DFT results

crystal; symmetry; system; theory; result; experiment
Nb2SC MAX phase; P63/mmc; -; PBEsol; "unit-cell edge length a 3.261 Å; c 11.59 Å"; a = 3.297, c = 11.547 Å (300 K, powder XRD)
ordered In0.5Ga0.5Se0.5Te0.5; P3m1; N dopant on a Se site (N_Se) (next to 3 In), substitution level 1/8; PBE+D3(BJ); "unit-cell edge length a 3.998 Å; c 16.70 Å; mean distance between the dopant and its 3 nearest neighbours 2.145 Å; per-atom volume change ΔV/V_0 -3.635 %"; -